Simulation summary

AFQMC predicts that BaHOBr [P3m1] has a cohesive energy of the solid of 4.315 eV atom⁻¹.

DFT-HSE06 gives V3S2 [I4/mmm] (remark: doubtful: it includes the strain energy of another functional's geometry) a formation energy per atom of -0.83 eV atom⁻¹.

DFT-HSE06 gives TaRh2Al3 [P4mm] (remark: doubtful: the average over energy may be far from the value at the Fermi level itself, and can even change the other way) a DOS near EF (about ±0.2 eV) of 0.326 states/eV per atom.

DFT (LDA) gives zincblende cadmium selenide an average volume per atom of 27.2 Å³ per atom. When CdSe (P63mc) is measured, the volume is 28.05 Å³/atom (diffraction).

HSE06+D3 predicts that HgPtCl6 [C2/m] ([001] axis strained uniaxially by -1.5%) has a lowest optical-branch frequency at the BZ center (negative for an imaginary mode) of 37.34 cm-1.

DFT-HSE06 gives Cd3Zn3S2Te4 [P3m1] (remark: without LO-TO splitting) a highest optical phonon frequency at Γ of 313 cm-1.

DFT-HSE06 predicts that LaZn3Al [I4mm] has a compression modulus of 70 GPa.

DFT-PBEsol gives CaPb4S5 [I4/m] a hole effective mass mh* harmonically averaged over directions of 0.338 mₑ, a Hill shear modulus of 32.53 GPa, a Hill Young's modulus EH of 82.65 GPa, a single-crystal elastic constant C11 of 128.3 GPa, a single-crystal elastic constant C12 of 32.59 GPa and a single-crystal elastic constant C13 of 17.73 GPa.

OFR2 predicts that Sr2Ir [Fm-3m] has a DOS near EF (about ±0.4 eV) of 0.682 states/eV per atom.

HISS+SOC predicts that InGa3Al2As6 [Cm] has a calculated smallest direct gap of 1.721 eV.

PET-OMAD-S (machine-learned potential) predicts that Ti2S [P63/mmc] has an average volume per atom of 15.5 Å³ per atom. As measured, Ti2S (Pnnm) has a volume of 14.72 Å³/atom (diffraction).

DFT-r2SCAN gives Al3B2As5 [R3m] (remark: without LO-TO splitting) a highest optical phonon frequency at Γ of 664 cm-1.